DFT results

compound	space group	case	functional	remark	result	experimental value
Al2GaInP4	I-42m, No. 121	-	DFT-LDA	-	calculated band gap 1.5 eV	-
AlO6Sr2Ti	Fm-3m, No. 225	substitutional La impurity at the Sr site, substituted fraction x = 1/8	optB86b-vdW	-	density of states within about 0.4 eV of the Fermi level 0.416 states/eV per atom	-
Fe2Pd8Al	C2/m	(100) surface, 6.6 Å film	GGA-PBEsol	-	net moment 0.8 μB per atom	-
SV2	P4/nmm, No. 129	neutral vacant S site, 24 atoms per supercell	rVV10	-	density of states within about 0.4 eV of the Fermi level 0.815 states/eV per atom	-
FSeY(10-10)	P6_3/mmc, No. 194	7.0 Å thick layer	HSE06 hybrid DFT	-	ionization potential 7.2 eV	-
Br3InMg	Pnma, No. 62	neutral vacant Mg site, 40-atom supercell, referenced to the pure elements	MACE-MPA-0 (machine-learned potential)	-	defect formation energy 3.4 eV	-
K3LaF6	C2/m	(010) surface, 10.0 Å film	GGA-PBEsol	-	electron affinity 2.0 eV	-
ZrS3	P21/m	Lu substituting for Zr, 1 in 8	r²SCAN+rVV10	-	calculated widest gap near the Fermi level 1.258 eV; calculated gap between filled and empty levels 0.000 eV	undoped ZrS3 (monoclinic, P21/m): optical gap = 2.17 eV (single crystal, optical transmission)
HfSn6V6(10-11)	P6/mmm, No. 191	12.4 Å thick layer	optPBE-vdW	-	density of states within about 0.2 eV of the Fermi level 0.728 states/eV per atom	-
Ge2NiPd2V	P2_1/m, No. 11	-	GGA-PBEsol	-	density of states within about 0.4 eV of the Fermi level 0.614 states/eV per atom; shear modulus (Hill average) 50.25 GPa; Young's modulus (Hill average) 137.6 GPa; Poisson's ratio (Hill average) 0.369; longitudinal speed of sound in a polycrystal 5.084 km/s; transverse speed of sound in a polycrystal 2.314 km/s	-
AgBaPdZn(11-20)	R3m, No. 160	11.2 Å thick layer	rev-vdW-DF2	-	density of states within about 0.2 eV of the Fermi level 0.480 states/eV per atom	-
Ag2CrF8Ga(010)	Cmmm, No. 65	11.4 Å thick layer	HISS	-	ionization potential 8.9 eV	-
AsCaCu(11-20)	P-6m2, No. 187	6.1 Å thick layer	DFT-LDA	-	calculated band gap 0.0 eV	-
Te4Ti5	I4/m, No. 87	-	HSE06 hybrid DFT	-	density of states within about 0.4 eV of the Fermi level 0.604 states/eV per atom	-
Al2Mo4TaW(11-20)	R-3m, No. 166	11.1 Å thick layer	r2SCAN meta-GGA	doubtful	density of states within about 0.2 eV of the Fermi level 0.958 states/eV per atom	-
Sc2Te	-	(100)-oriented film, roughly 8 Å in thickness, outermost Sc sites occupied by In	r2SCAN meta-GGA	-	work function 4.1 eV	-
Ni2PdPtSi2	P4mm, No. 99	-	GGA-PBEsol	-	elastic constant C33 388.6 GPa; elastic constant C44 77.16 GPa; Poisson's ratio (Hill average) 0.345; longitudinal speed of sound in a polycrystal 5.553 km/s; transverse speed of sound in a polycrystal 2.704 km/s; elastic Debye temperature 390.1 K	-
Al8Fe4Np	I4/mmm, No. 139	substitutional Si impurity at the Al site (14-fold site), 6.25% Si doping	HISS	-	density of states within about 0.4 eV of the Fermi level 0.246 states/eV per atom; spin polarisation near the Fermi level -9.65 %; net spin moment of the cell 27.4 μB; largest spin moment on one atom 3.626 μB	-
Ba2Ni2Rh(11-20)	R-3m, No. 166	8.5 Å thick layer	HISS	-	calculated band gap 0.0 eV	-
Li2N2Ti(11-20)	P-3m1, No. 164	7.6 Å thick layer	DFT-LDA	-	electron affinity 3.2 eV	-
Ag2Al2SeS3	C2	-	WC	doubtful	hole mass (harmonic mean over directions) 1.100 m_e	-
IrNiSr2	R3m, No. 160	substitutional Ru impurity at the Ir site, substituted fraction x = 1/7	GGA-PBEsol	-	density of states within about 0.4 eV of the Fermi level 1.134 states/eV per atom; spin polarisation near the Fermi level -10.69 %; net spin moment of the cell 2.242 μB; largest spin moment on one atom 0.651 μB	-
HfS6TaZr	Cm, No. 8	2D form, 1-layer	PET-OMat-S (machine-learned potential)	doubtful: it includes the strain energy of another functional's geometry	energy of formation -1.4 eV per atom	-
BaCu(11-20)	R-3m, No. 166	6.6 Å thick layer	SG4	doubtful: it includes the strain energy of another functional's geometry	surface energy 0.6 J/m²	-
Ba2O6ReSr	R-3, No. 148	-	r2SCAN meta-GGA	-	lattice constant a 6.119 Å; lattice constant c 14.52 Å	-
LiO6Sr3Ta	R-3c, No. 167	neutral vacant Ta site, 44 atoms per supercell	AM05	-	net spin moment of the cell 5 μB; largest spin moment on one atom 0.479 μB	-
Sr3Sn2O7	Cmcm	-	optPBE-vdW	-	calculated widest gap near the Fermi level 2.595 eV; calculated gap between filled and empty levels 2.595 eV	-
Ge2Sc(001)	Cmcm, No. 63	5.7 Å thick layer	HSE06 hybrid DFT	-	calculated band gap 0.0 eV	bulk Ge2Sc (Cmcm): band gap = 0 eV (a metal, no gap)
Al4NiPt3	P4/mmm, No. 123	-	optB88-vdW	-	density of states within about 0.4 eV of the Fermi level 0.378 states/eV per atom	-
InNScZr2	P4/mmm, No. 123	neutral vacant Zr site, 30-atom supercell, referenced to the pure elements	vdW-DF-cx	doubtful: it includes the strain energy of another functional's geometry	defect formation energy 1.9 eV	-
MgTiCu4	F-43m	-	DFT-LDA	-	density of states within about 0.4 eV of the Fermi level 0.664 states/eV per atom	-
L12 Al3Zr(111)	-	4.7 Å thick layer	GGA-PBEsol	-	mean distance to the nearest neighbour 2.733 Å; distance between the film's outermost nuclei 2.741 Å; shortest distance between two atoms 2.703 Å	-